With r2SCAN, we obtain for CaIr3B (Pm-3m) a calculated band gap of 0.0 eV. With B1WC, we obtain for CdZn3STe3 (R3m) a calculated band gap of 1.8 eV. Calculations on BiGaF6 (R-3) ((11-20) in-plane biaxial strain of +1%) with HSE06 yield a calculated band gap of 6.1 eV. Calculations on bct In ((100) in-plane biaxial strain of -1.5%) with r2SCAN yield a calculated band gap of 0.0 eV. As measured, unstrained In (I4/mmm) has a band gap of 0 eV (a metal, no gap). Calculations on GeSnS2Se2 (Cm) (lattice fixed to that of ZrSnS2Se2) with LDA yield a calculated band gap of 0.3 eV. With HLE17, we obtain for Bi6WO12 (R-3) (under +3% shear between [1-100] and [11-20]) a calculated band gap of 2.6 eV. Calculations on Ag2Al2S3Te (C2) with r2SCAN0 yield a calculated band gap of 3.6 eV. With DD-PBE0, we obtain for RbHgInBr6 (P312) (lattice fixed to that of CsHgInBr6) (remark: doubtful: a control may not isolate what it is meant to, or may not be quite as described) a calculated band gap of 4.6 eV. With HLE17, we obtain for Sc2GaAlN4 (P4mm) a calculated band gap of 0.8 eV. With r2SCAN+D3(BJ), we obtain for BeZn3S4 (P-4m2) a calculated band gap of 3.3 eV. Calculations on Sb2S2Se (R-3m) (at 3 gigapascals) with r2SCANh yield a calculated band gap of 0.8 eV. Experimentally, Sb2S2Se (alloy, Pnma) has a band gap of 1.42 eV (film, optical transmission). With HSE06, we obtain for CrF6 (R-3) (at 4 gigapascals) a calculated band gap of 3.3 eV. Calculations on Ga3AlP2As2 (Pmm2) with HSE06 yield a calculated band gap of 1.9 eV. Calculations on CdY3C (Pm-3m) (lattice fixed to that of MgY3C) with HSE06 yield a calculated band gap of 0.0 eV. With HSE06+D3(BJ), we obtain for Cd2N2SeS5 (P1) a calculated band gap of 0.0 eV. With HSE06, we obtain for BaSrCaFeO5 (Imm2) (at 8 GPa) (remark: doubtful: the cell isn't fully relaxed) a calculated band gap of 0.0 eV. Calculations on SrMgIn3 (I-4m2) with HSE06 yield a calculated band gap of 0.0 eV. Calculations on K4SiGeP4 (I222) (uniaxial ε_[001] = +2%, ε⊥ = 0) with PBEsol yield a calculated band gap of 1.0 eV. With MGGAC, we obtain for W3TiN4 (P3m1) a calculated band gap of 0.0 eV. Calculations on SrSi2 (P6_3mc) (lattice fixed to that of BaSi2) with HSE06 yield a calculated band gap of 0.0 eV. As measured, unstrained SrSi2 (P4132) has a band gap of 0.04 eV (infrared optical conductivity). With r2SCAN, we obtain for BaSrO4 (Cmmm) ((100) biaxial strain, ε∥ = +1%, ε⊥ = 0) a calculated band gap of 3.1 eV. Calculations on CSi3 (P2/m) with optB88-vdW yield a calculated band gap of 0.0 eV. With PBEsol, we obtain for In5P3As2 (C2) a calculated band gap of 0.2 eV. In experiments on In5P3As2 (alloy, F-43m), the band gap is 0.93 eV (film, 4 K, photoluminescence). With r2SCAN, we obtain for Ga2AlSb3 (I-4m2) (uniaxial ε_[100] = +3.6%, ε⊥ = 0) a calculated band gap of 0.4 eV.